Within PBE+D3(BJ), AgH4YO4 (P2/m) is found to have a calculated band gap of 1.62 eV.
ordered Hf0.5Zr0.5O2 (P-4m2) was studied in GGA-PBEsol, where its formation energy equals -3.53 eV/atom.
ordered Ba0.5Sr0.5Zr0.5Hf0.5O3 (Pmmm) was studied in GGA-PBEsol, where its density equals 6.893 g/cm³, its mean distance to the nearest neighbour equals 2.236 Å, its lattice constant a equals 4.142 Å, its lattice constant b equals 5.860 Å, its lattice constant c equals 5.863 Å and its mean distance from the Hf site to its 6 nearest neighbours equals 2.065 Å.
Within HSE06@PBE, GeSi2N4 (Pm) ((100) in-plane biaxial strain of -3%, no out-of-plane cell relaxation) is found to have a calculated band gap of 5.81 eV.
Within PW91, ZrFe2BaO6 (P4/mmm) (remark: doubtful: it includes the strain energy of another functional's geometry) is found to have a formation energy of -2.07 eV/atom.
MnS (Fm-3m) was studied in r2SCAN meta-GGA (remark: not the ground state), where its density of states within about 0.2 eV of the Fermi level equals 0.275 states/eV per atom, its mean Fermi velocity equals 5.358 10⁵ m/s, its spin polarisation near the Fermi level equals 37.41 % and its largest spin moment on one atom equals 4.285 μB. When it is measured, the ordered moment is 4.54 μB (for Mn, at 4.2 K, by neutron diffraction).
hcp Ir (P63/mmc) (-3% biaxial strain in the (0001) plane, other dimensions held) was studied in GGA-PBE (remark: without LO-TO splitting), where its highest zone-center phonon equals 214 cm-1.
MnNiAsBr (P3m1) (at 4 GPa) was studied in GGA-PBEsol, where its magnetic moment equals 0.73 μB/atom.
Within PBE+D3(BJ), CuIn2 (I4/mcm) (under an applied pressure of 20 GPa) is found to have a volume of 16.4 Å³/atom.
Within GGA-PBE, cubic perovskite NbCaO3 (Pm-3m) is found to have a density of states within about 0.2 eV of the Fermi level of 0.237 states/eV per atom.
In4Te3 (R-3m) was studied in rVV10, where its density of states within about 0.2 eV of the Fermi level equals 0.531 states/eV per atom.
ε-Cu3Sn (Pmmn) (+3.6% biaxial strain in the (001) plane, other dimensions held) was studied in GGA-PBEsol, where its calculated band gap equals 0.00 eV. Experiment gives unstrained Cu3Sn (phase not stated) a band gap of 0 eV (a metal, no gap).